HSE06 predicts that titanium arsenide (TiAs) (space group P-6m2) (-3% biaxial strain in the (0001) plane, other dimensions held) (remark: without LO-TO splitting) has a highest-frequency Γ mode without LO–TO splitting of 292 cm⁻¹.
r2SCAN gives chalcopyrite silver aluminum telluride (remark: without LO-TO splitting) a highest-frequency Γ mode without LO–TO splitting of 314 cm⁻¹.
WC predicts that KGaGe (space group P63/mmc) has a ΔE_f of -0.2 eV per atom.
HSE06 predicts that strontium zinc oxide (SrZnO2) (space group R-3m) has a calculated E_g (direct) of 4.418 eV. Experiment gives SrZnO2 (Pnma) a band gap of 3.95 eV (nanostructure, optical absorption edge).
PBEsol predicts that YAgTe2 (space group P2/m) (remark: without LO-TO splitting) has a highest-frequency Γ mode without LO–TO splitting of 181 cm⁻¹.
TM gives B2 MnPd (space group Pm-3m) (+2.4% biaxial strain in the (001) plane, other dimensions held) (remark: not the ground state) a magnetic moment per atom of 2.2 μB/atom.
SevenNet-l3i5 (machine-learned potential) predicts that SrCuIn2Ge (space group I4mm) has an elastic stiffness coefficient c44 of 10.00 GPa, a polycrystalline Poisson's ratio ν (Hill average) of 0.376, a longitudinal sound speed in the polycrystalline material of 3.175 km s⁻¹, a transverse elastic wave velocity in the polycrystal of 1.415 km s⁻¹ and a Debye characteristic temperature from elastic data of 166.1 K.
PBEsol gives AgCd2GaSe4 (space group I-42m) a calculated E_g (direct) of 0.319 eV. When AgCd2GaSe4 (Pmn21) is measured, the band gap is 1.7 eV (293 K, optical absorption edge).